r²SCAN run on Li3NiGa2 (space group P3m1, trigonal) finished: volume = 13.1 Å³ per atom
r²SCAN run on BaTcTeO6 (space group P2/c, monoclinic) finished: net moment = 0.00 μB per atom
GGA-PBEsol run on NdPt3Si2 (space group Imma, orthorhombic) finished: energy of formation = -0.94 eV per atom
a fit to the RPA's screening (on r2SCAN's bands) run on pyrochlore lutetium stannate finished: inverse range of the screening = 1.46 Å⁻¹
GGA-PBE run on D024 ZrPt3 (space group P63/mmc) finished: density = 16.94 g/cm³, cohesive energy = 6.75 eV/atom, states at Fermi level = 0.12 per eV per atom
r2SCAN+U run on Ca2MnO4 (dicalcium manganate) (space group I4/mmm, tetragonal) finished: largest atomic moment = 2.47 μB, magnetisation = 0.00 T, lead of parallel spins over the best other order = -70 meV per magnetic atom [expt.: ordered moment 2 μB (tetragonal, for Mn, 4.2 K)]
r2SCAN+U run on Fe3O3(AsO4) (space group R3m, rhombohedral) finished: density = 4.41 g/cm³, energy above competing phases = 19 meV/atom
r²SCAN run on NaMn3Nb4O12 (space group Im-3, cubic) finished: net moment = 0.69 μB per atom
GGA-PBE run on BaSn (space group Cmcm, orthorhombic) finished: volume = 40.2 Å³ per atom [expt.: volume 38.53 Å³/atom (diffraction)]
r²SCAN run on CuV4S8 (space group F-43m) finished: density = 3.84 g/cm³, energy above competing phases = 6 meV/atom, cohesive energy = 4.58 eV/atom, states at Fermi level = 0.67 per eV per atom
r²SCAN run on ThCo3Cu2 (space group Amm2, orthorhombic) finished: energy of formation = -0.08 eV per atom
r2SCAN+rVV10 run on Na2O2·2H2O (space group C2/m, monoclinic) finished: energy of formation = -1.18 eV per atom
r²SCAN run on NpReB4 (space group Pbam, orthorhombic) (remark: the magnetic order is undecided) finished: net moment = 0.50 μB per atom
r²SCAN run on NaBeSb (space group P63/mmc) finished: density = 3.68 g/cm³ [expt.: density 3.71 g/cm³ (Ni2In type, directly measured density)]
HSE run on KMgAlF6 (space group Imma) finished: theoretical band gap = 8.72 eV
r²SCAN run on OsPS (space group P21/c) finished: density = 9.23 g/cm³, energy above competing phases = 74 meV/atom, cohesive energy = 5.39 eV/atom [expt.: density 9.24 g/cm³ (arsenopyrite type, 298 K, X-ray density)]